LDA gives VCrCl$_{4}$I$_{2}$ in #12 (remark: not the ground state) a volume of 25 Å³ per atom.
SevenNet-0 (machine-learned potential) gives the (100) facet of titanium orthosilicate in #113 (10.9 Å slab) a surface energy of 0.6 J/m².
PET-OMat-S (machine-learned potential) gives Cr-site Co (Co$_{\mathrm{Cr}}$) in TaCrB$_{4}$ in #191 (1-in-4 replacement) a substitution energy of 0.9 eV.
PBEsol gives neutral La on the In site (La$_{\mathrm{In}}$) (next to 2 In and 8 La) in La$_{5}$In$_{3}$ in #15 (32-atom supercell, La-rich conditions) a formation energy of -0.1 eV.
HSE06 predicts that Hf-site Mo (Mo$_{\mathrm{Hf}}$) (12-fold site) in Hf$_{5}$Te$_{4}$ in #87 (1-in-15 replacement) has a density of states within about 0.4 eV of the Fermi level of 0.395 states/eV per atom.
HSE06 gives Ta-site vanadium (site 2 of 2) in ordered Hf$_{0.5}$Zr$_{0.5}$TaSe$_{4}$ in #8 (1-in-4 replacement) a density of states within about 0.4 eV of the Fermi level of 0.231 states/eV per atom, a spin polarisation near the Fermi level of 1.61 %, a net spin moment of the cell of 1.601 μB and a largest spin moment on one atom of 1.909 μB.
PBEsol+D3 gives the (100) facet of InAl$_{2}$Sb$_{3}$ in #5 (13.3 Å slab) a computed smallest direct gap of 0.793 eV.
PBEsol predicts that the (100) facet of BaSr$_{4}$Ca$_{8}$ in #12 (12.6 Å slab) has a surface energy of 0.5 J/m².
HISS gives magnesium pyrovanadate in #12 (remark: doubtful) a mean electron effective mass of 2.04 electron masses.
PET-MAD-S 1.6 (machine-learned potential) predicts that As-site Bi (Bi$_{\mathrm{As}}$) (site 1 of 2) in Y$_{8}$SiAs$_{4}$S$_{3}$ in #166 (1-in-8 replacement) has a substitution energy of 1.7 eV.
r2SCAN predicts that ordered Cd$_{0.5}$Zn$_{0.5}$Te in #1 has a lattice constant a of 4.452 Å, a lattice constant b of 8.634 Å and a lattice constant c of 13.91 Å.
PBEsol gives ordered Ta$_{1.75}$Nb$_{0.25}$N in #156 a density of states within about 0.4 eV of the Fermi level of 0.393 states/eV per atom.
r2SCAN+SOC gives neutral Nb on the Zr site (Nb$_{\mathrm{Zr}}$) (site 2 of 2) in Zr$_{2}$Ti$_{2}$NbN$_{5}$ in #160 (cell size N$_{atoms}$ = 40) (remark: doubtful: the cells may differ in a second way, such as a distortion that only some of them made, so their differences needn't come from the stated change) a density of states within about 0.4 eV of the Fermi level of 0.377 states/eV per atom.
r2SCAN predicts that the (11-20) surface of BaVF6 in R-3 (3.7 Å film) has an ionization potential of 6.2 eV.
r2SCAN-L predicts that the (010) surface of AgGe2As3 in Cc (18.3 Å film) has a work function of 4.7 eV.
HSE06 gives Fe-site Al (Al$_{\mathrm{Fe}}$) in hexagonal iron monogermanide (1-in-18 replacement) a density of states within about 0.4 eV of the Fermi level of 0.318 states/eV per atom, a spin polarisation near the Fermi level of 0.14 %, a net spin moment of the cell of 40.43 μB and a largest spin moment on one atom of 2.698 μB.
r2SCAN gives Rb3NaBe2F8 in P-3m1 a lattice constant a of 5.722 Å and a lattice constant c of 7.452 Å. In the lab, Rb3NaBe2F8 (P-3m1) shows a = 5.805, c = 7.556 Å (diffraction).
r2SCAN predicts that the (110) facet of IrRhAl$_{2}$ in #225 (10.5 Å slab) has a surface energy of 2.0 J/m².
r2SCAN predicts that the (001) facet of ordered SrSe$_{0.8}$Te$_{0.2}$ in #87 (6.3 Å slab) has a surface energy of 0.4 J/m².
r2SCAN predicts that Nb$_{6}$Mo$_{5}$Cu in #71 has a volume of 16 Å³ per atom.
LDA gives the (100) facet of SrPdAgSi$_{2}$ in #119 (6.5 Å slab) (remark: doubtful: it includes the strain energy of another functional's geometry) a surface energy of 1.2 J/m².
HSE06 predicts that ScGaO3 in C2/c has a computed band gap of 5.3 eV.
PBEsol gives nickel(II) molybdate in #63 a mean electron effective mass of 1.99 electron masses.
r2SCAN gives a neutral Au vacancy in AuCu3 in P63/mmc (24-atom cell) a density of states within about 0.4 eV of the Fermi level of 0.316 states/eV per atom.